DFT results

Measurements on unstrained Sn2Ta2O7 (Fd-3m) find a volume of 13.08 Å³/atom (diffraction). Calculations on Sn2Ta2O7 (C2/m) (+3% (001) biaxial strain) with PBEsol yield a mean atomic volume of 14.1 Å³ per atom. With r²SCAN, we obtain for Cs3O4F (I4/mmm) a mean atomic volume of 24.3 Å³ per atom. Calculations on LuAg2 (P6/mmm) with r2SCAN+SOC yield a computed E_gap of 0.00 eV. Calculations on C28H14O6 (P21/c) (under an applied pressure of 4 GPa) with SCC-DFTB+LJ (tight binding) (remark: doubtful) yield a directionally averaged hole effective mass (harmonic mean) of 7.316 m_e. With B1WC, we obtain for La4Ga3FeO12 (P-1) a largest local magnetic moment (spin contribution) of 4.108 μB. Calculations on CaCdAs (C2/m) with HISS yield a mean atomic volume of 25.9 Å³ per atom. Calculations on Ge6Se5Te (C2/m) (ε = +1% along [010], all other strain components zero) with GW (G0W0 from r2SCAN) (remark: doubtful: the gap is so narrow that the bands may be crossed or inverted) yield a computed E_gap of 0.06 eV. With OFR2, we obtain for CuMn2Se4 (Fd-3m) (moments aligned in the same direction) a net magnetic moment μ of 0.84 μB per atom. Calculations on BaAl2Ga2O7 (P63/m) (under an applied pressure of 6 GPa) with r²SCAN yield a CBM effective mass of 0.40 m_e. Calculations on PbZrS3 (Pm-3m) with PBEsol (remark: doubtful) yield a relative permittivity εr (electronic contribution, averaged over directions) of 16.02 and a directionally averaged long-wavelength refractive index of 4.003. With PBEsol, we obtain for InSb (P63/mmc) (under an applied pressure of 1 GPa) a mean density of states in a window of roughly ±0.2 eV centred on EF of 0.517 states/eV per atom and an enthalpy difference with respect to the B1 phase of 27.27 meV per atom. Calculations on C2H4Sb4 (Cc) (under an applied pressure of 3 GPa) with PET-MAD-S 1.6+D3(BJ) (machine-learned potential) yield a mean atomic volume of 15.8 Å³ per atom. With LAK, we obtain for MgHg3Se3Te (P3m1) a mean atomic volume of 31.8 Å³ per atom. With HSE06, we obtain for LiBSe2 (I-42d) a mean atomic volume of 17.6 Å³ per atom. With HSE06, we obtain for La2Fe17 (R-3m) (+2% biaxial strain in the (0001) plane) a net magnetic moment μ of 2.38 μB per atom. With MS-PBEl, we obtain for LaCuAl (P-6m2) a mean atomic volume of 22.5 Å³ per atom.